Computed values

Ru4CoAu4 (I4/mmm), ε_biax = -2.4% in the (100) plane / GGA-PBEsol / net magnetization 0.34 Bohr magnetons per atom
PdFeCl4 (I-4), up-up-down-down magnetic structure / r²SCAN / net magnetization 0.00 Bohr magnetons per atom
cubic perovskite SrFeO3 (Pm-3m), spins parallel / PBEsol+SOC / net magnetization 0.66 Bohr magnetons per atom [observed: SrFeO3 (Pm-3m): saturation moment per atom = 0.7 μB (in a saturating field, 4 K, pulsed-field magnetization along [111])]
FePt6In (P4/mmm) / BEEF-vdW / net magnetization 0.60 Bohr magnetons per atom
Ni5PdAl2 (I4/mmm) / HSE / net magnetization 0.30 Bohr magnetons per atom
LiMgCoPb (F-43m) / r²SCAN (remark: doubtful) / net magnetization 0.42 Bohr magnetons per atom
PrAlH6 (R-3m) / sX-LDA / net magnetization 0.25 Bohr magnetons per atom
LaFe2Pb (P6_3/mmc) / AM05 / net magnetization 0.86 Bohr magnetons per atom
Fe13Sn3 (Pm-3m) / LDA / net magnetization 1.69 Bohr magnetons per atom
MnGa4 (Im-3m), +3% shear strain between [110] and [001] / v2-sregTM (remark: not the ground state) / net magnetization 0.16 Bohr magnetons per atom
CoTi2Cu2 (P-3m1) / v2-sregTM / net magnetization 0.17 Bohr magnetons per atom
L12 Ni3In, ferromagnetic (111) planes stacked antiferromagnetically / LDA / net magnetization 0.00 Bohr magnetons per atom
VTiNbS6 (Cm) / HSE06+D3(BJ) / net magnetization 0.22 Bohr magnetons per atom
Nb2TaVPb4Sb4 (I4mm) / r²SCAN / net magnetization 0.18 Bohr magnetons per atom
Ni3AuC (Pm-3m), in the unit cell of Ni3AuO / HSE / net magnetization 0.21 Bohr magnetons per atom
Ni3Pt (P6_3/mmc) / optPBE-vdW / net magnetization 0.58 Bohr magnetons per atom [observed: Ni0.75Pt0.25 (alloy): saturation moment per atom = 0.44 μB]